DFT results

With HSE06@PBE, we obtain for a (111)-oriented antifluorite Li2O surface (d_slab = 7.9 Å) a valence band maximum below the vacuum level of 5.20 eV. With WC, we obtain for the (110) surface of CsTlClI (P4mm) (13.7 Å film) a valence band maximum below the vacuum level of 5.01 eV. Calculations on the (11-20) surface of BAlNP (R3m) (7.9 Å film) with WC yield a valence band maximum below the vacuum level of 5.17 eV. Calculations on a nanosheet of InS (#194) (1 monolayer) with PBE0@PBE yield a valence band maximum below the vacuum level of 7.28 eV. With r2SCAN+D3(BJ), we obtain for the (010) surface of SnGeSiN4 (P21/m) (7.9 Å film) a valence band maximum below the vacuum level of 5.86 eV. Calculations on the (010) surface of InScN2 (Pna21) (7.0 Å film) with GGA-PBEsol yield a valence band maximum below the vacuum level of 4.40 eV. Calculations on a nanosheet of SnBi2Se2Te2 (#160) (1 monolayer) with GGA-PBE (remark: doubtful) yield a valence band maximum below the vacuum level of 3.64 eV. With GGA-PBEsol, we obtain for the (10-10) surface of wurtzite AlN (P63mc) (5.4 Å film) a valence band maximum below the vacuum level of 5.77 eV. When AlN (P63mc) is measured, the ionisation energy is 9.5 eV (air-exposed epitaxial film, unchanged after sputter and anneal, synchrotron ARUPS). Calculations on the (11-20) surface of Li4AgCuSb2 (R3m) (11.5 Å film) with GGA-PBE yield a valence band maximum below the vacuum level of 3.56 eV. With PBE+D3(BJ), we obtain for a nanosheet of HfZrN2Cl2 (#12) (2-layer stack) a valence band maximum below the vacuum level of 6.58 eV. Calculations on a sheet of Ge2SSe (P21/m) (1 layer) with optB86b-vdW yield a valence band maximum below the vacuum level of 4.91 eV. Experiment gives Ge2SSe (alloy, Pnma) an ionisation energy of 5.6 eV (XPS). With PBE0@PBE, we obtain for a (110)-oriented fluorite CdF2 surface (d_slab = 21.0 Å) a valence band maximum below the vacuum level of 9.44 eV. Experiment gives CdF2 (Fm-3m) an ionisation energy of 11.7 eV (photoemission threshold, UPS). With AM05, we obtain for a (11-20)-oriented KYS2 surface (#166) (d_slab = 4.0 Å) a valence band maximum below the vacuum level of 5.10 eV. Calculations on a nanosheet of HfSSe (#12) (2-layer stack) with HSE06@PBE yield a valence band maximum below the vacuum level of 6.31 eV. With GGA-PBEsol, we obtain for a (100)-oriented Mg4ZnO5 surface (#12) (d_slab = 17.2 Å) a valence band maximum below the vacuum level of 4.30 eV. Calculations on a nanosheet of α-SnSe (4-layer stack) with LDA yield a valence band maximum below the vacuum level of 4.60 eV. As measured, SnSe (orthorhombic (GeS-type, Pnma)) has an ionisation energy of 4.92 eV ((100) face, XPS secondary cut-off). With AM05, we obtain for a (11-20)-oriented SnGe2Se3 surface (#156) (d_slab = 8.0 Å) a valence band maximum below the vacuum level of 4.70 eV. With SCAN, we obtain for the (11-20) surface of hexagonal-diamond Ge (P63/mmc) (4.1 Å film, hydrogen-capped) a valence band maximum below the vacuum level of 5.58 eV. Calculations on a (100)-oriented CsLiTeO4 surface (#82) (d_slab = 9.1 Å) with PBE+D3(BJ) yield a valence band maximum below the vacuum level of 6.72 eV. With LDA, we obtain for a nanosheet of BP (#194) (1 monolayer) a valence band maximum below the vacuum level of 5.46 eV. With GGA-PBE, we obtain for a (11-20)-oriented InAlBAs3 surface (#156) (d_slab = 5.9 Å) a valence band maximum below the vacuum level of 4.57 eV. With vdW-DF-C09, we obtain for a sheet of W2S3Te (Pmc21) (2 layers) (remark: doubtful) a valence band maximum below the vacuum level of 4.04 eV. With GGA-PBE, we obtain for a (11-20)-oriented CsAsF6 surface (#148) (d_slab = 11.1 Å) a valence band maximum below the vacuum level of 9.17 eV. Calculations on a (11-20)-oriented CdHgSSe surface (#156) (d_slab = 8.5 Å) with LDA yield a valence band maximum below the vacuum level of 6.03 eV.